DFT results

Formula & Symmetry & Case & measured & Theory & Remark & Result \\
\hline
ordered In0.2Ga0.8N & Cm & silicon substitutional on gallium (Si_Ga) (site 3 of 4), 1 in 12 & - & HSE & doubtful: it includes the strain energy of another functional's geometry & substitution energy E_sub -0.06 eV \\
SiGe2N4 (010) surface & P21/m & 7.6 Å film & - & optB86b-vdW & doubtful: it includes the strain energy of another functional's geometry & γ_surf 2.48 J m-2 \\
Cu3AgRu2 & Amm2 & - & - & r²SCAN & without LO-TO splitting & highest optical phonon frequency at Γ 230 cm-1 \\
Zn2CrAl3O8 & R-3m & neutral Al vacancy, 28-atom cell & - & TASK & - & total magnetic moment per cell 3 Bohr magnetons; largest atomic spin magnetic moment 2.049 Bohr magnetons \\
Pd2FePt3Co2Ni2 & I4mm & - & - & PET-OMat-S (machine-learned potential) & - & bulk elastic modulus 182 GPa \\
ScTiNi & Pnma & - & - & PET-OMat-S (machine-learned potential) & - & cell volume per atom 16.9 Å3/atom \\
PtN2O2 & R-3m & cobalt substitutional on platinum (Co_Pt), 1 in 7 & - & LDA+U & doubtful: the moment doesn't fit the electron count, so bands are partly filled on this k-mesh & total magnetic moment per cell 3.797 Bohr magnetons; largest atomic spin magnetic moment 2.811 Bohr magnetons \\
HfRhCuZn & F-43m & (110) surface, 10.9 Å film & - & HSE & - & calculated bandgap 0.00 eV \\
FePd2Cu & I4/mmm & (100) surface, 9.7 Å film & - & r²SCAN & - & electronic density of states near the Fermi level (within about 0.2 eV) 0.589 states/eV per atom; spin polarization near the Fermi level -66.69 %; largest atomic spin magnetic moment 3.503 Bohr magnetons \\
ZrSnS3 & Pnma & - & volume 23.63 Å³/atom (295 K, diffraction) & r²SCAN & - & cell volume per atom 25.0 Å3/atom \\
CuMgKS2 & P2/c & neutral antisite copper on the magnesium sublattice (Cu_Mg), 40-atom cell & - & GGA-PBEsol & doubtful: it relaxed to a cell whose proportions differ from the given one's by over 8% & total magnetic moment per cell 1 Bohr magnetons; largest atomic spin magnetic moment 0.274 Bohr magnetons \\
H2CoO2 & P-3m1 & sheet, 1 layer & - & r²SCAN & - & electronic density of states near the Fermi level (within about 0.2 eV) 0.984 states/eV per atom; spin polarization near the Fermi level -100 %; largest atomic spin magnetic moment 2.708 Bohr magnetons \\